DFT results

Task: estimate the PBE result for Hg2STe (P3m1, trigonal) ((0001) in-plane biaxial strain of +0.5%).
Answer: calculated energy gap 0.00 eV

Q: What does r2SCAN give for AgLiTa2O6 (R3, rhombohedral) (at the lattice parameters of NaLiTa2O6)?
A: The calculated energy gap is 2.52 eV.

Q: What does PBE+U give for Y2RuAlO6 (Fm-3m) (at 20 GPa)?
A: The calculated energy gap is 0.00 eV.

Q: What does GLLB-SC give for PbCdTe2 (I4/mcm)?
A: The calculated energy gap is 0.77 eV.

Task: estimate the r2SCAN result for Al2NP (P3m1, trigonal) ((0001) in-plane biaxial strain of +1.5%) (remark: doubtful: so small a gap may close between the k-points).
Answer: calculated energy gap 0.08 eV

Q: What does HSE06 give for Cd2SSe (P63mc) (on the lattice of Hg2SSe)?
A: The calculated energy gap is 1.66 eV.

Task: estimate the PBE result for MoGeSi (P4/mmm, tetragonal) ((001) in-plane biaxial strain of +0.75%).
Answer: calculated energy gap 0.00 eV

Task: estimate the vdW-DF-cx result for Mo2PtAg (Pmm2, orthorhombic) (uniaxial strain ∥ [010]: -1.2%).
Answer: calculated energy gap 0.00 eV

Q: What does r2SCAN give for HfTi2V2N5 (R-3m, rhombohedral) (uniaxial strain ∥ [0001]: -0.8%)?
A: The calculated energy gap is 0.00 eV.

Q: What does WC give for Cd4Se3Te (Cm, monoclinic) (strained +3.38% in shear between [010] and [100])?
A: The calculated energy gap is 0.35 eV.

Q: What does PBEsol give for HgCd2S2Se (Imm2, orthorhombic)?
A: The calculated energy gap is 0.21 eV.

Q: What does revTPSS give for GeSi3C3Sn (P3m1, trigonal) ([11-20] axis strained by +1.6%, remaining dimensions unchanged)?
A: The calculated energy gap is 0.00 eV.

Task: estimate the PBEsol result for HfSiC2 (R3m) (+1.5% biaxial strain in the (0001) plane).
Answer: calculated energy gap 0.92 eV

Task: estimate the PBE result for Sr2HgB2O6 (R-3m, rhombohedral) ((0001) in-plane biaxial strain of -1%).
Answer: calculated energy gap 1.17 eV

Q: What does GW (G₀W₀@PBE) give for WS2 (P63/mmc)?
A: The calculated energy gap is 1.35 eV.
Experimentally, it has a band gap of 1.4 eV (layered van der Waals crystal, 300 K, ionic liquid-gated ambipolar transistor transfer curves).

Task: estimate the PBE result for Tl-2201 (Tl2Ba2CuO6) (I4/mmm, tetragonal) ((100) in-plane biaxial strain of +2.25%).
Answer: calculated energy gap 0.00 eV

Task: estimate the LAK result for GaAs (F-43m, cubic) (at the lattice parameters of GaP).
Answer: calculated energy gap 1.89 eV
Experimentally, unstrained GaAs (zincblende, F-43m) has a band gap of 1.42 eV (297 K, earlier measurement quoted from literature).

Q: What does HSE06 give for ilmenite-type ZnGeO3 (R-3) (at 4.5 GPa)?
A: The calculated energy gap is 4.48 eV.

Task: estimate the HSE06 result for In5GaN6 (P3m1, trigonal) (uniaxial strain ∥ [11-20]: -3%).
Answer: calculated energy gap 0.76 eV

Task: estimate the HSE06@PBE result for tetragonal WO3 (P4/ncc, tetragonal).
Answer: calculated energy gap 2.75 eV
As measured, WO3 (P21/c) has a band gap of 2.6 eV (bulk).

Q: What does r²SCAN+rVV10 give for Ga2AlN3 (P3m1, trigonal) (P3m1 ordering, 17% unlike pairs)?
A: The calculated energy gap is 2.79 eV.
Measurements on Ga2AlN3 (alloy, P63mc) find a band gap of 4.09 eV (film, photoluminescence peak).

Q: What does GFN1-xTB (tight binding) give for PtS2 (P6_3mc, hexagonal) (remark: doubtful: it relaxed to a cell whose proportions differ from the given one's by over 8%)?
A: The calculated energy gap is 0.00 eV.
In the lab, PtS2 (P-3m1) shows a band gap of 0.95 eV.

Task: estimate the PBEsol result for MgZnO2 (R3m, rhombohedral) (2 GPa).
Answer: calculated energy gap 1.43 eV
Measurements on Mg0.5Zn0.5O (alloy) find a band gap of 4.5 eV (film).

Q: What does HSE06@PBE give for a 2D sheet of WTe2 (-0.75% equibiaxial in-plane strain) (remark: doubtful: the step to a band edge, which was taken from another method's bands, may not hold here)?
A: The calculated energy gap is 1.70 eV.

Q: What does HSE03 give for InCrO3 (Pna2_1, orthorhombic) ((100) in-plane biaxial strain of +2.4%)?
A: The calculated energy gap is 2.67 eV.

Task: estimate the HSE06 result for In3GaN4 (Pm, monoclinic).
Answer: calculated energy gap 1.07 eV

Q: What does PBE give for Y2Sc3GaN6 (Cm, monoclinic)?
A: The calculated energy gap is 0.47 eV.

Task: estimate the r²SCAN+D3(BJ) result for 1T-SnSe2 (P-3m1, trigonal).
Answer: calculated energy gap 0.61 eV
Measurements on it find a band gap of 1.0 eV.

Task: estimate the rVV10 result for PbSc2TiO6 (R32, rhombohedral) (6 GPa).
Answer: calculated energy gap 1.32 eV

Task: estimate the PBE result for a sheet of TiSnSe2S2.
Answer: calculated energy gap 0.00 eV

Q: What does WC give for rhombohedral Sb (uniaxial strain ∥ [1-100]: -1.5%)?
A: The calculated energy gap is 0.00 eV.
As measured, unstrained Sb (amorphous) has a band gap of 0.1 eV.

Q: What does revPBE give for stishovite (SiO2) (P42/mnm) (at 9 GPa)?
A: The calculated energy gap is 5.57 eV.
Experimentally, SiO2 (P42/mnm) at ambient pressure has an optical gap of 8.75 eV (single crystal, 290 K, optical absorption threshold).